compound & space group & system & functional & volume [Å3/atom] & expt. \\
\hline
CaSn2ZnO4 & I4mm, No. 107 & -1% equibiaxial strain in (001) & PBE+D3(BJ) & 17.5 & - \\
indium arsenide & Immm, No. 71 & - & PBE+rVV10L & 23.4 & InAs (F-43m): volume 27.79 Å³/atom (diffraction) \\
alpha-quartz SiO2 & P3221 & +1% uniaxial strain along [0001] & DFT-PBE & 13.5 & unstrained SiO2 (P3221): volume 12.55 Å³/atom (diffraction) \\
LaAg & Pm-3m, No. 221 & - & DFT-PBEsol & 26.5 & volume 26.58 Å³/atom (diffraction) \\
ZnSc2O4 & Fd-3m, No. 227 & - & DFT-PBEsol & 11.8 & - \\
fcc nickel & - & in the ferromagnetic phase & DFT-PBEsol & 10.4 & Ni (Fm-3m): volume 10.94 Å³/atom (diffraction) \\
rutile tin dioxide & P42/mnm, No. 136 & +2% equibiaxial strain in (110) & r2SCAN+SOC & 12.5 & unstrained SnO2 (P42/mnm): volume 11.97 Å³/atom (diffraction) \\
sodium manganese dioxide & P-1, No. 2 & uniaxial strain ε = +0.5% along [001] & PET-OMat-S (machine-learned potential) & 11.4 & unstrained NaMnO2 (C2/m): volume 10.70 Å³/atom (diffraction) \\
demicheleite-(Cl) (bismuth sulfochloride) & - & uniaxial strain ε = +3% along [010] & PET-MAD-S 1.6+D3(BJ) (machine-learned potential) & 26.0 & unstrained BiSCl (Pnma): volume 25.79 Å³/atom (diffraction) \\
rhombohedral BiAlO3 & - & P = 10 GPa & PET-OMat-S (machine-learned potential) & 10.7 & - \\
InGa2N3 & Cm & -1% uniaxial strain along [010] & PET-MAD-S 1.6 (machine-learned potential) & 12.6 & - \\
CsLaMoO5 & P4/nmm, No. 129 & P = 9 GPa & PET-MAD-S 1.6 (machine-learned potential) & 15.8 & - \\